We ran r2SCAN+rVV10 on the RuIr4Co3(110) surface in P4/mmm (7.5 Å film) (remark: doubtful) and found that its density of states within about 0.2 eV of the Fermi level is 0.982 states/eV per atom, its spin polarisation near the Fermi level is -37.06 % and its largest spin moment on one atom is 2.189 μB.
When the WMnNi2(100) surface in I4/mmm (7.1 Å film) is calculated with GGA-PBEsol, the density of states within about 0.2 eV of the Fermi level is 0.862 states/eV per atom, the spin polarisation near the Fermi level is -18.16 % and the largest spin moment on one atom is 3.719 μB.
When the NiAgAl3(11-20) surface in R3m (5.7 Å film) is calculated with HSE12s, the density of states within about 0.2 eV of the Fermi level is 0.411 states/eV per atom.
Measurements on CoNi3 (alloy, Fm-3m) find an ordered moment of 1.9 μB (for Co, neutron diffuse scattering). When CoNi3 in R-3m is calculated with r²SCAN, the density of states within about 0.2 eV of the Fermi level is 1.066 states/eV per atom, the mean Fermi velocity is 3.451 10⁵ m/s, the spin polarisation near the Fermi level is -73.85 % and the largest spin moment on one atom is 1.954 μB.
When the PtPd4Cu4(110) surface in I4/mmm (11.4 Å film) is calculated with r2SCAN+SOC, the density of states within about 0.2 eV of the Fermi level is 0.776 states/eV per atom.
We ran vdW-DF-C09 on the V3Cu(010) surface in Cmmm (5.8 Å film) and found that its density of states within about 0.2 eV of the Fermi level is 1.149 states/eV per atom.
We ran BEEF-vdW on the Pd8Al2Sb(100) surface in C2/m (19.8 Å film) and found that its density of states within about 0.2 eV of the Fermi level is 0.422 states/eV per atom.
When SnSi8C in R3m is calculated with HSE (remark: doubtful), the density of states within about 0.2 eV of the Fermi level is 0.088 states/eV per atom.
When the ZrNb4Mn5(101) surface in P4/mmm (9.0 Å film) is calculated with HSE, the density of states within about 0.2 eV of the Fermi level is 0.389 states/eV per atom, the spin polarisation near the Fermi level is -22.85 % and the largest spin moment on one atom is 4.179 μB.
When the Fe2CoPt2Ni(110) surface in P4mm (5.6 Å film) is calculated with mTASK, the density of states within about 0.2 eV of the Fermi level is 0.687 states/eV per atom and the largest spin moment on one atom is 3.637 μB.
When the Sc4HfNi5(101) surface in P4/mmm (9.2 Å film) is calculated with HSE, the density of states within about 0.2 eV of the Fermi level is 0.452 states/eV per atom.
We ran GGA-PBEsol on AuAg3In in R3m and found that its density of states within about 0.2 eV of the Fermi level is 0.281 states/eV per atom.
We ran HSE on the (100) surface of VCr5 in Cmmm (12.0 Å film) and found that its density of states within about 0.2 eV of the Fermi level is 0.537 states/eV per atom.
We ran BEEF-vdW on ordered TaW0.5Mo0.5 in P4/mmm and found that its density of states within about 0.2 eV of the Fermi level is 0.735 states/eV per atom and its mean Fermi velocity is 6.257 10⁵ m/s.
When TaWMo in I4mm is calculated with WC, the density of states within about 0.2 eV of the Fermi level is 0.398 states/eV per atom and the mean Fermi velocity is 7.841 10⁵ m/s.
We ran GGA-PBEsol on YAuIn in P-62m (remark: doubtful) and found that its density of states within about 0.2 eV of the Fermi level is 0.353 states/eV per atom.
When the (110) surface of Heusler ScPd2Sn in Fm-3m (6.9 Å film) is calculated with optB88-vdW, the density of states within about 0.2 eV of the Fermi level is 0.476 states/eV per atom.
When the La3GeN(100) surface in P4/mbm (3.5 Å film) is calculated with GGA-PBEsol, the density of states within about 0.2 eV of the Fermi level is 1.570 states/eV per atom.
When the Fe3Pt(0001) surface in P63/mmc (14.9 Å film) is calculated with GGA-PBEsol, the density of states within about 0.2 eV of the Fermi level is 1.195 states/eV per atom, the spin polarisation near the Fermi level is -42.92 % and the largest spin moment on one atom is 2.821 μB.
When Si4C in I41/amd is calculated with r²SCAN, the density of states within about 0.2 eV of the Fermi level is 0.083 states/eV per atom.
When a thin film exposing the (100) face of YPd2Si2 (about 8 Å thick, with Pt for the outermost Pd) is calculated with optB86b-vdW, the density of states within about 0.2 eV of the Fermi level is 0.501 states/eV per atom.
We ran HSE on a (10-10) film of Mg3RhCu2In3 (about 13 Å thick (on the ordered crystal's own axes), with Ga for the outermost In) (remark: doubtful) and found that its density of states within about 0.2 eV of the Fermi level is 0.346 states/eV per atom.
We ran DFT-LDA on the Ag3Al(001) surface in C2/c (9.4 Å film) (remark: doubtful) and found that its density of states within about 0.2 eV of the Fermi level is 0.346 states/eV per atom.
We ran GGA-PBEsol on the ordered MgHf0.5Zr1.5N3(010) surface in C2/m (4.8 Å film) and found that its density of states within about 0.2 eV of the Fermi level is 0.354 states/eV per atom.
When the (010) surface of Ta4Pd in Fmmm (4.5 Å film) is calculated with HSE, the density of states within about 0.2 eV of the Fermi level is 0.731 states/eV per atom.
We ran HSE on the (001) surface of SrCo4Ge6 in I-42m (4.3 Å film) and found that its density of states within about 0.2 eV of the Fermi level is 0.468 states/eV per atom.
We ran GGA-PBEsol on the KScRu2O6(100) surface in Imm2 (8.4 Å film) and found that its density of states within about 0.2 eV of the Fermi level is 0.711 states/eV per atom, its spin polarisation near the Fermi level is -9.20 % and its largest spin moment on one atom is 0.319 μB.
We ran r2SCAN+SOC on the MgSc2Hf(110) surface in P4/mmm (6.8 Å film) and found that its density of states within about 0.2 eV of the Fermi level is 1.404 states/eV per atom.
We ran DFT-LDA on the ordered ZrIn0.5Al0.5(100) surface in I-4m2 (10.4 Å film) and found that its density of states within about 0.2 eV of the Fermi level is 0.856 states/eV per atom.
When Ni4Cu4Zn in I4/mmm is calculated with HSE, the density of states within about 0.2 eV of the Fermi level is 0.405 states/eV per atom.
When NiAu2Zn in P4mm is calculated with SG4, the density of states within about 0.2 eV of the Fermi level is 0.407 states/eV per atom and the mean Fermi velocity is 6.277 10⁵ m/s.
We ran BLYP on the Ca3Mg2In2(010) surface in Immm (10.0 Å film) and found that its density of states within about 0.2 eV of the Fermi level is 0.878 states/eV per atom.